RbZnCdBO3Cl2 (R3) by MACE-MPA-0 (machine-learned potential) → bulk modulus B0 30 GPa
In2O6TiZn (#146), -3% uniaxial strain along [0001] by DFT-r2SCAN → energy difference ΔE with respect to the unstrained lattice 5.164 meV per atom, longitudinal stress in uniaxial tension (+) or compression (−) -4.859 GPa
BaInPtSn2 (#44) by DFT-r2SCAN → density of states within about 0.2 eV of the Fermi energy 0.392 states/eV per atom, isotropically averaged Drude plasma energy 4.032 eV, ⟨ρλ⟩ (orientational average) 21.07 10⁻¹⁶ Ω m²
F6HfNb (#225) by SevenNet-l3i5 (machine-learned potential) → min. optical phonon freq. at Γ (imag. as negative) 35.44 cm⁻¹
NScZr2 (#65) by DFT-r2SCAN → density of states within about 0.2 eV of the Fermi energy 0.708 states/eV per atom, Fermi velocity averaged over the Fermi surface 3.784 10⁵ m/s, isotropically averaged Drude plasma energy 4.244 eV, ⟨ρλ⟩ (orientational average) 11.98 10⁻¹⁶ Ω m²
BaCu2InS4 (#121) by PET-OMAD-S (machine-learned potential) → volume per atom 21.6 Å³/atom
Fe6GaGe (#123) by DFT-r2SCAN → calculated E_gap 0.00 eV
ordered Cd0.2Hg0.6Zn0.2Te (#160) by PET-OMat-S (machine-learned potential) → volume per atom 35.3 Å³/atom
Cu3AsS4 (P-43m), -1% uniaxial strain along [110] by HISS → energy difference ΔE with respect to the unstrained lattice 0.556 meV per atom, longitudinal stress in uniaxial tension (+) or compression (−) -0.977 GPa
N4NbTa2V (#25) by DFT-PBEsol → Debye characteristic temperature from elastic data 701.9 K
hexagonal-diamond Ge (#194) by GFN1-xTB (tight binding) (remark: without LO-TO splitting) → highest phonon wavenumber at q = 0 (without LO–TO splitting) 232 cm⁻¹ [expt.: highest zone-centre phonon = 299 cm⁻¹ (4-layer polytype, powder, Raman)]
1T-HfS2 (P-3m1), at 2 GPa by r²SCAN+D3(BJ) → min. optical phonon freq. at Γ (imag. as negative) 164.8 cm⁻¹
ordered AlP0.25As0.5Sb0.25 (#115) by MS1 → volume per atom 24.1 Å³/atom
tetragonal HfO2, +3% biaxial strain in the (110) plane by B1WC → calculated E_gap 6.00 eV [expt.: unstrained HfO2 (phase not stated): band gap = 5.6 eV]
ordered Cd0.4Zn0.6Se0.2Te0.8 (#160) by DFT-r2SCAN → min. optical phonon freq. at Γ (imag. as negative) 25.61 cm⁻¹, directionally averaged lattice thermal conductivity κL at room temperature 5.572 W/m·K, κ_lat ⊥ c at room temperature 6.231 W/m·K, isotopically pure lattice thermal conductivity κ_pure at room temperature, averaged over x, y and z 5.702 W/m·K
BaAgO4 (P-1) by LC-ωPBE → Debye characteristic temperature from elastic data 256.4 K
Mo6PtCu (Pm-3) by EAM (force field) (remark: without LO-TO splitting) → highest phonon wavenumber at q = 0 (without LO–TO splitting) 346 cm⁻¹
MgO, +2.25% uniaxial strain along [111], other dimensions held by optPBE-vdW → calculated E_gap 4.46 eV [expt.: unstrained MgO (Fm-3m): band gap = 8.0 eV (probably optical gap)]
CaLaMgO6W (#8) by DFT-r2SCAN → mean bond length between the La site and its 6 nearest neighbours 2.417 Å
CuHfTi (#129) by MACE-MPA-0 (machine-learned potential) → bulk modulus B0 114 GPa
YCuIn5 (P4/mmm) by r²SCAN+SOC → volume per atom 23.1 Å³/atom
K2SnBrI3 (Immm) by DFT-r2SCAN → D_calc 3.424 g/cc, mean nearest-neighbor separation 3.146 Å, lattice constant a 5.748 Å, b lattice parameter 6.114 Å, lattice parameter c 18.15 Å, mean bond length between the K site and its 9 nearest neighbours 3.988 Å
ScCuSi (P63/mmc), +0.8% biaxial strain in the (0001) plane by DFT-HSE06 → density of states within about 0.2 eV of the Fermi energy 0.261 states/eV per atom, energy difference ΔE with respect to the unstrained lattice 1.541 meV per atom, ⟨σ∥⟩ (tension positive) 1.963 GPa
cubic Al3Ti, -0.5% biaxial strain in the (001) plane by PBEsol+DMFT → calculated E_gap 0.00 eV [expt.: unstrained Al3Ti (phase not stated): band gap = 0 eV (metallic, no gap)]